Calculated properties

According to r²SCAN, VHfTaC3 (P3m1) has a lattice constant a of 3.144 Å and a lattice constant c of 7.587 Å. At the r2SCAN+D3(BJ) level, Pt4TiSe10 (P-3m1) shows a lattice constant a of 3.696 Å and a lattice constant c of 27.17 Å. At the HSE level, MgZn2SSe2 (I-4m2) shows a lattice constant a of 4.014 Å, a lattice constant c of 17.16 Å, a density of 4.144 g/cm³, a mean distance to the nearest neighbour of 2.439 Å and a shortest distance between two atoms of 2.384 Å. At the GGA-PBEsol level, GdBi2O4Cl (P4/mmm) shows a lattice constant a of 3.868 Å and a lattice constant c of 8.867 Å. In experiments on it, a = 3.876, c = 8.922 Å (powder, diffraction). According to r²SCAN, Ti8C3N5 (P-1) has a lattice constant a of 3.015 Å, a lattice constant b of 5.224 Å and a lattice constant c of 10.02 Å. According to r2SCAN+rVV10, an indium dopant on a tin site in SnGeS2Se2 (P21/m) (1 in 4) has a lattice constant a of 6.288 Å, a lattice constant b of 3.610 Å, a lattice constant c of 12.18 Å, a mean distance from the doped site to its 6 nearest neighbours of 2.658 Å and a change in volume per atom of -0.042 %. At the r²SCAN level, a silver dopant on a palladium site in Zn2PdTi (F-43m) (1 in 8) shows a lattice constant a of 6.154 Å, a mean distance from the doped site to its 8 nearest neighbours of 2.692 Å and a change in volume per atom of 0.602 %. At the r²SCAN level, a fluorine dopant on an oxygen site in GeCu2O4 (C2/c) (1 in 16) shows a lattice constant a of 7.943 Å, a lattice constant b of 7.934 Å, a lattice constant c of 6.211 Å, a mean distance from the doped site to its 3 nearest neighbours of 2.108 Å and a change in volume per atom of 1.127 %.